Computed values

SevenNet-0 (machine-learned potential) gives tetragonal ZrTi2CN2 (space group I4/mmm) an atomic volume of 10.9 Å³ per atom. PBE gives monoclinic ordered In0.4Al0.6As (space group C2) (-2% (001) biaxial strain) an atomic volume of 25.0 Å³ per atom. CHGNet 0.3.0+D3(BJ) (machine-learned potential) gives tetragonal ZnCoTe2 (space group P-4m2) (-1.5% (001) biaxial strain) an atomic volume of 24.4 Å³ per atom. In experiments on unstrained Nb3Pt (Pm-3n), the volume is 17.13 Å³/atom (diffraction). PBEsol gives A15 Nb3Pt (space group Pm-3n) (+1% biaxial strain in the (001) plane) an atomic volume of 17.1 Å³ per atom. PBE predicts that trigonal ordered CdSe0.5Te0.5 (space group P3m1) has an atomic volume of 33.1 Å³ per atom. rev-vdW-DF2 gives orthorhombic Sn3Cu3Ag4 (space group Amm2) (under an applied pressure of 10 GPa) an atomic volume of 17.3 Å³ per atom. PET-MAD-S 1.6 (machine-learned potential) predicts that CaHg2Sb2 (space group I4/mmm) (at 4 GPa) (remark: doubtful: it relaxed to a cell whose proportions differ from the given one's by over 8%) has an atomic volume of 27.0 Å³ per atom. PET-OMat-S+D3(BJ) (machine-learned potential) predicts that trigonal Ga2InSc3N6 (space group P3m1) (-2.4% (0001) biaxial strain) has an atomic volume of 10.5 Å³ per atom. PET-MAD-S 1.6+D3(BJ) (machine-learned potential) gives hexagonal ordered WS0.5Se1.5 (space group P-6m2) (uniaxial strain ∥ [11-20]: -3%) an atomic volume of 19.6 Å³ per atom. r2SCAN gives tetragonal AlIn2As3 (space group I-4m2) an atomic volume of 26.5 Å³ per atom. PET-OMAD-S (machine-learned potential) gives rhombohedral ZnSiSb2 (space group R3m) an atomic volume of 27.3 Å³ per atom. PBE predicts that Sr2HfSnO6 (space group Fm-3m) (at 2 GPa) has an atomic volume of 13.9 Å³ per atom. PBEsol predicts that orthorhombic Ti2ZrPb3O9 (space group Pmm2) has an atomic volume of 13.3 Å³ per atom. PBE+D4 predicts that orthorhombic CdCaAsI (space group Pmm2) (uniaxial strain ∥ [001]: +1%) has an atomic volume of 37.8 Å³ per atom. r2SCAN+D3(BJ) gives Td-tantalum iridium telluride an atomic volume of 26.6 Å³ per atom. PBE predicts that tetragonal Co4Nb3Ti (space group P4/mmm) (-1% (001) biaxial strain) has an atomic volume of 14.1 Å³ per atom. PBE predicts that FeSi-type ruthenium monosilicide has an atomic volume of 13.3 Å³ per atom. PBE+D3(BJ) predicts that trigonal CuAuBrI (space group P3m1) has an atomic volume of 25.9 Å³ per atom. r2SCAN gives TiGeSi2O8 (space group P3m1) (at 15 GPa) an atomic volume of 17.7 Å³ per atom. PBE gives Rb3NbSe4 (space group I-42m) (at 1.5 GPa) an atomic volume of 42.7 Å³ per atom. PBEsol predicts that tetragonal Sc2SnTe4 (space group I-4m2) has an atomic volume of 30.0 Å³ per atom. SevenNet-0+D3(BJ) (machine-learned potential) predicts that rhombohedral Bi2Te2Se (space group R-3m) (-4.5% (0001) biaxial strain) has an atomic volume of 30.5 Å³ per atom. Experiment gives SiC (P3m1) a volume of 10.34 Å³/atom (diffraction). PW91 predicts that 21R-silicon carbide (space group R3m) has an atomic volume of 10.7 Å³ per atom. PBEsol gives trigonal VTiHfN3 (space group P3m1) (+0.8% (10-10) biaxial strain) an atomic volume of 9.8 Å³ per atom.